Calculated properties

PW91 predicts that CdZnO2 (space group P3m1) (-1.5% biaxial strain in the (0001) plane) (remark: doubtful: the gap is so narrow that the bands may be crossed or inverted) has a theoretical minimum vertical band gap of 0.035 eV.
PBEsol+D3(BJ) predicts that CdPTe$_{3}$ (space group C2/m) (remark: doubtful: the gap is so narrow that the bands may be inverted) has a directionally averaged hole effective mass (harmonic mean) of 0.412 m0.
DFT-PBEsol gives CdK$_{4}$P$_{2}$ (space group R$\bar{3}$m) a cell volume per atom of 35.1 Å^3/atom.
PW91 predicts that B2 NiTi (space group Pm$\bar{3}$m) has a mean density of states in a window of roughly ±0.2 eV centred on E$_{F}$ of 1.389 states/eV per atom and an average v$_{F}$ of 3.389 10⁵ m/s.
DFT-PBEsol gives GeSi$_{5}$C$_{6}$ (space group P31m) a theoretical density of 3.723 g/cm^3, an average nearest-neighbor distance of 1.891 Å, a lattice parameter a of 5.370 Å, a unit cell dimension c of 5.093 Å and an average of the 4 shortest interatomic distances from the Ge site of 1.969 Å.
DFT-PBEsol predicts that monoclinic ZrO2 (space group P21/c) (+1.5% uniaxial strain along [010], other dimensions held) has a conduction-band effective mass of 1.33 m0.
rev-vdW-DF2 predicts that awaruite (FeNi$_{3}$) ((001) in-plane biaxial strain of +2%, no out-of-plane cell relaxation) has a mean density of states in a window of roughly ±0.2 eV centred on E$_{F}$ of 0.812 states/eV per atom, a spin polarization P close to the Fermi level of -61.77 %, a largest atomic spin magnetic moment of 2.874 μ_B, a strain energy of 11.74 meV atom⁻¹ and an average in-plane normal stress (+ tensile, − compressive) of 8.119 GPa. Experiment gives unstrained FeNi3 (Cu3Au type (L1_2), Pm-3m) an ordered moment of 2.97 μB (for Fe, 298 K, neutron diffraction and magnetization).
PET-OMat-S+D3(BJ) (machine-learned potential) gives TiSi2O6 (space group C222) (+2% biaxial strain in the (001) plane) a strain energy of 4.035 meV atom⁻¹ and an average in-plane normal stress (+ tensile, − compressive) of 2.091 GPa.
DFT (LDA) predicts that Nb2AgCu (space group P4mm) (remark: without LO-TO splitting) has a highest optical phonon frequency at Γ of 216 cm-1.
CHGNet 0.3.0 (machine-learned potential) gives rhombohedral Al4C3 (space group R-3m) (-1.5% biaxial strain in the (0001) plane) (remark: without LO-TO splitting) a highest optical phonon frequency at Γ of 719 cm-1. In experiments on Al4C3 (R-3m), the highest zone-centre phonon is 864 cm⁻¹ (the highest of six Raman-active modes, at room temperature, by Raman spectroscopy, on a powder).
DFT-PBE predicts that Sc$_{2}$AgNaTe$_{2}$Se$_{2}$ (space group P4/mmm) has a cell volume per atom of 24.3 Å^3/atom.
GLLB-SC gives TiSiC$_{2}$ (space group P3m1) (remark: doubtful) a directionally averaged hole effective mass (harmonic mean) of 0.605 m0.
MACE-MPA-0 (machine-learned potential) gives V$_{3}$O$_{4}$ (space group Fd$\bar{3}$m) a cell volume per atom of 11.5 Å^3/atom.
revTPSS gives Co$_{3}$Ti$_{3}$Ge$_{2}$Si (space group P$\bar{6}$) (remark: doubtful: it includes the strain energy of another functional's geometry) an E$_{f}$ of -0.74 eV atom⁻¹.
DFT-PBEsol predicts that Zn$_{2}$CdMgO$_{4}$ (space group Cm) (-1.5% axial strain in the [010] direction) has a strain energy of 0.906 meV atom⁻¹ and a σ$_{uniaxial}$ (tensile > 0) of -1.501 GPa.
RPBE gives ordered Ga$_{0.875}$Al$_{0.125}$P (space group P3m1) an E$_{f}$ of -0.43 eV atom⁻¹.
HSE06@PBE gives ordered GeS$_{0.5}$Se$_{0.5}$ (space group P2$_{1}$/m) (remark: doubtful: the step to a band edge, which was taken from another method's bands, may not hold here) a theoretical band gap of 1.44 eV. In the lab, GeS0.5Se0.5 (alloy, Pnma) shows a band gap of 1.28 eV (optical absorption).
SevenNet-l3i5 (machine-learned potential) gives CdGe2Te3 (space group P-3m1) a bulk modulus B$_{0}$ of 46 GPa.
PET-OMat-S (machine-learned potential) gives ordered Mg$_{0.5}$Hg$_{0.5}$S (space group P4/mmm) a shear modulus (VRH average) of 31.68 GPa, a Hill-averaged Young's modulus of 82.39 GPa, a single-crystal elastic constant C11 of 115.6 GPa, a single-crystal elastic constant C12 of 42.72 GPa, a single-crystal elastic constant C13 of 48.69 GPa and a single-crystal elastic constant C33 of 107.8 GPa.
HSE06@PBE predicts that SnK$_{2}$GeCl$_{6}$ (space group Pm) has a theoretical band gap of 3.86 eV.
rev-vdW-DF2 predicts that InB$_{5}$N$_{4}$As$_{2}$ (space group Cm) (remark: doubtful: the cell's symmetry or starting geometry may have kept it from a lower structure) has a mean density of states in a window of roughly ±0.4 eV centred on E$_{F}$ of 0.095 states/eV per atom.
DFT (LDA) gives Al3NPAs (space group P3m1) (+2.4% uniaxial strain along [0001], other dimensions held) a strain energy of 6.013 meV atom⁻¹ and a σ$_{uniaxial}$ (tensile > 0) of 4.579 GPa.
DFT-PBEsol predicts that PbLaLiP$_{2}$ (space group Pmmm) has a mean density of states in a window of roughly ±0.2 eV centred on E$_{F}$ of 0.284 states/eV per atom.
DFT-PBE gives Sn$_{3}$Sr$_{4}$ (space group I$\bar{4}$3d) a mean density of states in a window of roughly ±0.4 eV centred on E$_{F}$ of 1.162 states/eV per atom.